Calculated properties

PET-OMat-S (machine-learned potential) predicts that monoclinic IrPd$_3$ in C2/c has a volume of 15.0 Å³/atom.

PET-OMAD-S (machine-learned potential) predicts that Ta3VO10 in Amm2 (+0.8% biaxial strain in the (001) plane) has a volume of 16.5 Å³/atom.

PBE+D3 gives trigonal ZnCd$_5$S$_2$Se$_4$ in P3m1 a volume of 26.1 Å³/atom.

MACE-MPA-0 (machine-learned potential) gives hexagonal Y$_2$Si$_3$O$_9$ in P6$_3$/mcm a volume of 13.7 Å³/atom.

When BiCuS2 (Pnma) is measured, the volume is 21.85 Å³/atom (diffraction). PBE+D3 gives orthorhombic BiCuS$_2$ in Amm2 a volume of 20.1 Å³/atom.

Experiment gives unstrained Sn (Fd-3m) a volume of 34.19 Å³/atom (diffraction). DFT-PBE gives alpha-Sn in Fd-3m (+0.5% biaxial strain in the (001) plane) a volume of 37.0 Å³/atom.

In the lab, unstrained SiO2 (P3121) shows a volume of 12.58 Å³/atom (diffraction). DFT (LDA) predicts that low quartz (SiO$_2$) ((11$\bar{2}$0) in-plane biaxial strain of +3%) has a volume of 12.0 Å³/atom.

DFT (LDA) predicts that Sn3Si7 in R3m (+1.5% biaxial strain in the (0001) plane) has a volume of 23.8 Å³/atom.

PBE+U predicts that Sr2GdMn3O7 in Pmmm has a volume of 14.0 Å³/atom.

DFT-PBEsol gives monoclinic ordered W$_{0.8}$Mo$_{0.2}$C in Cm a volume of 10.3 Å³/atom.

DFT-PBE predicts that rhombohedral HfCaO$_2$F$_2$ in R3m has a volume of 12.5 Å³/atom.

SevenNet-0 (machine-learned potential) gives monoclinic ScB$_2$N$_3$ in Cm ((001) in-plane biaxial strain of +1%) a volume of 8.7 Å³/atom.